| Crystal | Space group | Case | Functional | Atomic volume [Å³/atom] | experimental value |
|---|---|---|---|---|---|
| CdNSe₃ | No. 148 | - | rVV10 | 22 | - |
| K2TiF4Cl2 | C2/m | - | PBE0 | 20 | - |
| YLiSe₂ | No. 164 | - | LDA | 22 | - |
| Zn₃STe₂ | No. 186 | - | PET-OMAD-S (machine-learned potential) | 25 | - |
| Hf3Te2 | I4/mmm | +0.75% biaxial strain in the (001) plane | HSE06+D3(BJ) | 23 | - |
| LuCuSi | No. 186 | - | PBEsol | 17 | LuCuSi (P63/mmc): volume = 17.33 Å³/atom (diffraction) |
| Ga₂TaAsO₈ | No. 65 | -1.2% equibiaxial strain in (010) | r²SCAN | 10 | - |
| ordered WTaSi₃.₅Ge₀.₅ | No. 107 | - | AM05 | 14 | - |
| ScFePt₂ | No. 12 | - | HISS | 16 | - |
| Be₂Zn₃SSe₄ | No. 160 | - | LDA+U | 19 | - |
| ZrRuSi2 | R-3m | - | r²SCAN | 16 | - |
| W2Mo2GeSi7 | P4mm | - | optB86b-vdW | 14 | - |
| AgScGa | No. 194 | - | N12 | 18 | - |
| WTeO₆ | No. 148 | - | PBEsol | 12 | - |
| ordered Cd₀.₂₅Zn₀.₇₅O | No. 160 | -2.4% equibiaxial strain in (112̄0) | r2SCAN+D3(BJ)-ATM | 12 | - |
| Ga2S2Se | Cc | -3% biaxial strain in the (001) plane | r²SCAN | 22 | - |
| HfNb₂Ru₃N₆ | No. 149 | - | HSE06 | 10 | - |
| Sr₂RuH₆ | No. 225 | +3% equibiaxial strain in (001) | PBEsol | 12 | unstrained Sr2RuH6 (Fm-3m): volume = 12.19 Å³/atom (diffraction) |
| B₂NP | No. 160 | - | HISS | 9 | - |
| ZrPtSe3Te | P3m1 | - | vdW-DF2 | 28 | - |
| Y₂ScCu₃O₆ | No. 12 | - | MACE-MPA-0+D3(BJ) (machine-learned potential) | 15 | - |
| Zr₆CuIn | No. 200 | - | HSE12 | 21 | - |
| SnGe5 | P3m1 | - | PBEsol | 25 | - |
| V₃Mo₂Ru | No. 123 | - | MS0 | 14 | - |